Computed values

r²SCAN+D3 gives A15 V3Ir (Pm-3n, No. 223) a longitudinal sound velocity of 6.46 km s⁻¹, a transverse sound velocity v_t of 3.59 km s⁻¹ and a θ_D of 501 K. As measured, V3Ir (Pm-3n) has a Debye temperature of 460 K (A15). optB86b-vdW gives dicalcium cuprate (Immm, No. 71) a longitudinal sound velocity of 7.01 km s⁻¹, a transverse sound velocity v_t of 3.97 km s⁻¹ and a θ_D of 557 K. As measured, it has a Debye temperature of 521 K (single crystal, calorimetric, heat capacity).